Computed values

| Formula | Space group | Case | Theory | Result | experiment |
|---|---|---|---|---|---|
| Sn2As2Te5 | Cm, no. 8 | - | r2SCAN+rVV10 | calculated band gap 0.19 eV | - |
| Ag2AlBSe4 | I-4, no. 82 | - | r2SCAN+rVV10 | volume per atom 21.5 A^3/atom | - |
| NiCu7 | R-3m, no. 166 | - | r²SCAN | volume per atom 11.3 A^3/atom | - |
| SrO2 | I4/mmm, no. 139 | - | G₀W₀@r2SCAN | calculated minimum direct G0W0 band gap without excitonic effects 5.91 eV | - |
| Ga2S | P-3m1, no. 164 | - | r2SCAN+rVV10 | magnetic moment per atom 0.00 μB/atom | - |
| Fe5Al4Si | C2/m | - | r²SCAN | enthalpy of formation -0.19 eV per atom | - |
| CdSnSbP | Cc, no. 9 | - | r²SCAN | shear modulus G 25 GPa; elastic modulus (E) 65 GPa | - |
| LaMoGe3 | P6_3/mmc, no. 194 | - | linear response in r2SCAN | total EPC strength 1.25 | - |
| CoPd5 | Cmmm | (151) surface | r²SCAN | E_surf 1.70 J/m2 | - |
| kesterite-type Ag2ZnGeS4 | - | - | perturbation theory (r2SCAN) | AMSET input high-frequency relative permittivity 6.5 | - |
| La4GaTe3 | P2/c, no. 13 | - | r²SCAN | enthalpy of formation -1.58 eV per atom | - |
| SrMgFe(PO4)2 | P-1 | - | r2SCAN+U | volume per atom 11.9 A^3/atom | - |
| beta-Li3PO4 | - | - | an optimally tuned hybrid | calculated band gap 10.36 eV | Li3PO4 (γ, Pnma): band gap = 8.0 eV (single crystal) |
| Mg2NbN3 | C2/m, no. 12 | - | HSEsol | volume per atom 10.2 A^3/atom | - |
| Ba2In2Sb3 | C2/m, no. 12 | - | r²SCAN | volume per atom 36.4 A^3/atom | - |
| ordered KSb0.5As0.5 | P2_1/c, no. 14 | - | r2SCAN+rVV10 | calculated density 3.38 g cm⁻³; formation energy with respect to competing phases 21 meV/atom; crystal binding energy relative to isolated atoms 2.48 eV per atom | - |
| AgZnGaTe3 | Cm, no. 8 | - | HSEsol | enthalpy of formation -0.42 eV per atom | - |
| CdIn4Sb4S | R3m, no. 160 | - | Boltzmann equation in the hybrid HSE06 | relative coherence contribution to the lattice thermal conductivity at 300 K (BTE, HSE06) 3.34 %; mean ratio of phonon linewidth to phonon frequency at 300 K from the Boltzmann equation with HSE06 force constants 3.40 % | - |
| Pd5Al2 | Ibam, no. 72 | - | r²SCAN | calculated density 9.44 g cm⁻³; formation energy with respect to competing phases 36 meV/atom; crystal binding energy relative to isolated atoms 4.65 eV per atom; N(EF) 0.32 per eV per atom | - |
| LiLa2SbO6 | P21/c | temperature: 300, mass of: La, mass: 40.1 | Boltzmann equation in r2SCAN, with La's mass set to 40.1 | r2SCAN Boltzmann-transport lattice thermal conductivity κ_lat at 300 K, averaged over x, y and z, with the mass of one element artificially changed 3.32 W/m·K; r2SCAN Boltzmann-transport lattice thermal conductivity κl along the best-conducting direction at 300 K after mass substitution on one element 3.85 W/m·K; r2SCAN BTE phonon thermal conductivity κph in the direction of poorest heat conduction at 300 K, with one element assigned a different mass 2.71 W/m·K; ratio of κph along the most conductive direction to that along the least conductive at 300 K with one element assigned a different mass (Boltzmann transport, r²SCAN meta-GGA) 1.42; orientationally averaged lattice thermal conductivity κl at 300 K with monoisotopic elements and mass substitution on one species (Peierls–Boltzmann equation, r2SCAN) 3.33 W/m·K; mean relative phonon linewidth at 300 K (BTE, r2SCAN, one element's mass changed) 3.19 % | - |
| Ti3Sn(211) surface | Pm-3n, no. 223 | - | r²SCAN | E_vac − EF 3.75 eV | - |
| CuCdAuSiTe4 | I-4 | (110) surface | r2SCAN+rVV10 | E_surf 0.54 J/m2 | - |
| La2MgNiO6 | R-3, no. 148 | - | the Bethe-Salpeter equation for an X-ray absorption spectrum (on r2SCAN's bands) | O K-edge XANES first-peak cross section (BSE) 1.72 Mb | - |
| β-Si3N4 | P6_3/m, no. 176 | - | r²SCAN | enthalpy of formation -1.28 eV per atom | formation enthalpy = -828 kJ/mol (powder, 298.15 K, fluorine combustion calorimetry) |
| InTe | P6_3/mmc, no. 194 | temperature: 300, bands: hse06, carriers: electrons, doping: 19 | strained cells' levels (r2SCAN, without spin-orbit coupling) | electron DP constant 2.3 eV | - |
| Hg2CdSe3 | Imm2, no. 44 | temperature: 300 | Boltzmann equation in the hybrid HSE06 | average lattice thermal conductivity at 300 K from the Boltzmann transport equation (HSE06) 1.09 W/m·K; smallest principal value of the HSE06 BTE lattice thermal conductivity tensor at 300 K 1.03 W/m·K; κL,max/κL,min at 300 K (HSE06, BTE) 1.12; mean ratio of phonon linewidth to phonon frequency at 300 K from the Boltzmann equation with HSE06 force constants 4.50 %; relative coherence contribution to the lattice thermal conductivity at 300 K (BTE, HSE06) 7.00 % | - |
| Sr2RuTaO6(111) surface | P2_1/c, no. 14 | - | r²SCAN | E_surf 1.47 J/m2 | - |
| Sc4TiN5 | R-3m, no. 166 | spin-orbit: if heavy | linear response in r2SCAN | total EPC strength 0.36 | - |
| trirutile CoSb2O6(100) surface | - | - | r²SCAN | E_surf 1.43 J/m2 | - |
| alpha-K2CO3 | - | - | rev-vdW-DF2 | enthalpy of formation -1.88 eV per atom | K2CO3 (monoclinic, P21/c): formation enthalpy = -1150 kJ/mol |
| Mg2CdO3 | I4/mmm | - | DD-r2SCANH with spin-orbit coupling | minimum direct energy gap less the fundamental gap with the dielectric-dependent hybrid DD-r²SCANH 1.47 eV | - |
| LiBeBO3 | P2_1/c, no. 14 | - | PBE0 | calculated band gap 9.03 eV | - |